## HgS2 (Pbca), no spin
DFT-HSE06 results
computed E_gap: 1.81 eV

## Be8CoAl8Si7N24 (P1)
DFT-HSE06 results
computed E_gap: 2.38 eV

## double perovskite barium indium tantalate, start: r²SCAN
GW (G0W0@r2SCAN) results
computed E_gap: 6.38 eV

## Bi4O7 (P-1)
HSE06+D3 results
computed E_gap: 2.37 eV
measured: band gap 1.89 eV (optical gap quoted from earlier work)